MACE-MPA-0 (machine-learned potential) run on ScTaPt2 (Amm2) finished: E_form = -0.87 eV per atom
DFT (PBE) run on KCuMnS2 (I-4m2) finished: total magnetic moment per atom = 1.00 μ_B/atom
SCAN run on KTiOSe (Pmm2), -0.75% biaxial strain in the (100) plane finished: total magnetic moment per atom = 0.25 μ_B/atom
DFT (PBEsol) run on YSc2P3 (P4/mmm) finished: average DOS within approximately ±0.4 eV of the Fermi level = 0.131 states/eV per atom
DFT (PBE) run on HfPtSe4 (P2/m), under biaxial strain of +2% in the (100) plane, other dimensions fixed (remark: doubtful: the gap is so narrow that the bands may be crossed or inverted) finished: computed energy band gap = 0.11 eV
GFN1-xTB (tight binding) run on WNb3S8 (P-6m2), -1% isotropic strain within the (0001) plane finished: average DOS within approximately ±0.4 eV of the Fermi level = 0.723 states/eV per atom, E(ε) − E(0) = 1.447 meV/atom, direction-averaged in-plane stress σ_ip (positive for tension) = -1.704 GPa
PW91 run on wurtzite Si0.5Ge0.5 (P63mc), uniaxial [1-100] strain of +2% (remark: without LO-TO splitting) finished: ω_max(Γ) = 394 cm^-1 [experiment: Si0.5Ge0.5 (diamond-type random alloy, Fd-3m): highest zone-centre phonon 490 cm⁻¹ (film, 300 K, Raman scattering)]
MACE-MPA-0 (machine-learned potential) run on CoPt (Imm2) finished: compression modulus = 239 GPa
DFT (PBEsol) run on SnSe2 (I-42d), same cell size and shape as SnS2 finished: computed lowest direct bandgap = 0.854 eV [experiment: unstrained SnSe2 (CdI2 type, P-3m1): smallest direct gap 1.62 eV (single crystal, 300 K, forbidden direct transitions, optical absorption edge)]
r2SCAN meta-GGA run on β-tin Si (I41/amd) finished: atomic volume = 15.2 A^3/atom [experiment: Si (Fd-3m): volume 20.02 Å³/atom (diffraction)]
DFT (PBEsol) run on Ta3Si5 (P4/mmm), at p = 15 GPa finished: atomic volume = 13.8 A^3/atom
DFT (PBEsol) run on ordered Pd2Ge0.5Si0.5 (P-6m2) finished: E_form = -0.50 eV per atom
r2SCAN meta-GGA run on Ag2BiAsSnS6 (P312) finished: ρ_calc = 5.565 g cm⁻³, average nearest-neighbour interatomic distance = 2.666 Å, lattice constant a = 6.544 Å, lattice constant c = 6.523 Å, average distance from the Ag site to its 11 nearest neighbors = 3.156 Å
MACE-MPA-0 (machine-learned potential) run on ordered Sn0.5Si0.5O2 (Fmmm) finished: E_form = -2.12 eV per atom
DFT (PBEsol) run on SnSi11 (Cm), on the lattice of GeSi11 finished: average nearest-neighbour interatomic distance = 2.335 Å, average distance from the Sn site to its 4 nearest neighbors = 2.497 Å
DFT (PBEsol) run on Ag6ZnSn (Pmm2), -1.2% biaxial strain in the (100) plane finished: average DOS within approximately ±0.2 eV of the Fermi level = 0.324 states/eV per atom, direction-averaged in-plane stress σ_ip (positive for tension) = -2.257 GPa
MACE-MPA-0 (machine-learned potential) run on Ru2RhCo (P2/m), shear strain of +3.38% between the [100] and [010] directions finished: E(ε) − E(0) = 7.835 meV/atom, tangential stress = 5.507 GPa
DFT (PBE) run on TiSnSe4, isolated sheet, biaxial in-plane strain ε = +2.4% finished: vacuum work function = 5.96 eV
r2SCAN meta-GGA run on Na8Ag6Ni2O9 (P-3) finished: maximum local spin moment = 1.640 Bohr magnetons
DFT (PBE) run on Ti2V2WMo (C2/m) finished: compression modulus = 178 GPa
DFT (PBE) run on YTaO4 (P-4m2) finished: computed lowest direct bandgap = 2.786 eV [experiment: YTaO4 (C2/c): band gap 5.0 eV (transmittance)]
DFT (PBEsol) run on ordered W0.75Mo0.25Si2 (P2/m), -3.6% isotropic strain within the (010) plane finished: average DOS within approximately ±0.4 eV of the Fermi level = 0.096 states/eV per atom, E(ε) − E(0) = 71.77 meV/atom, direction-averaged in-plane stress σ_ip (positive for tension) = -26.10 GPa
HSE06 hybrid DFT run on GaAs (F-43m), same cell size and shape as GaP finished: computed lowest direct bandgap = 1.855 eV [experiment: unstrained GaAs (cubic, F-43m): band gap 1.4 eV (298 K)]
DFT (PBE) run on SrMn2O3 (Cmmm) finished: total magnetic moment per atom = 1.17 μ_B/atom
GFN1-xTB (tight binding) run on NbWSSe3 (P3m1) finished: average DOS within approximately ±0.2 eV of the Fermi level = 0.784 states/eV per atom, Voigt–Reuss–Hill shear modulus = 15.00 GPa, Hill Young's modulus E_H = 41.06 GPa, elastic stiffness coefficient c11 = 112.9 GPa, elastic stiffness coefficient c12 = 37.62 GPa, elastic stiffness coefficient c13 = 19.24 GPa
mBJ run on CsInSeTe (Fmmm) finished: hole eff. mass (directional harmonic avg.) = 0.794 m_e
PET-OMAD-S (machine-learned potential) run on CuSnO2, isolated sheet, biaxial in-plane strain ε = +2.4% (remark: without LO-TO splitting) finished: ω_max(Γ) = 491 cm^-1
DFT (PBEsol) run on Fe2Co3Ni3 (P-4m2) (remark: doubtful: it includes the strain energy of another functional's geometry) finished: E_form = -0.03 eV per atom
DFT (PBE) run on GeSi2N4 (Pm), at p = 5 GPa finished: static dielectric constant ε_0 = 8.8
r2SCAN meta-GGA run on Co3Ni4Cu3 (P3m1), -2% isotropic strain within the (0001) plane finished: lattice constant a = 2.426 Å, lattice constant c = 20.66 Å, ρ_calc = 9.500 g cm⁻³, average nearest-neighbour interatomic distance = 2.424 Å, shortest bond length from Ni to its first coordination sphere = 2.426 Å, longest Ni–X distance (X = first-shell neighbor) = 2.535 Å
HSE06+D4 run on Ag2S (Cmcm) (remark: doubtful: the step to a band edge, which was taken from another method's bands, may not hold here) finished: computed energy band gap = 1.64 eV [experiment: Ag2S (low-temperature monoclinic, P21/c): band gap 1.0 eV (298 K)]
LAK run on BaSrTi2O6 (Cm) finished: effective mass of electrons = 0.86 m_e